## lanthanum manganese silicide (LaMnSi) [P4/nmm, no. 129]
AM05 results
DOS near EF (about ±0.2 eV): 0.795 states/eV per atom
electron spin polarization in an energy window around EF: -62.50 %
largest atomic spin magnetic moment: 1.776 μB
experiment: ordered moment = 3.27 μB (powder, for Mn, 1.4 K, neutron diffraction)

## chalcopyrite copper gallium diselenide, substitutional Ag impurity at the Cu site (Ag_Cu), 1 in every 8 substituted
SevenNet-l3i5 (machine-learned potential) results
ΔE_sub: 0.3 eV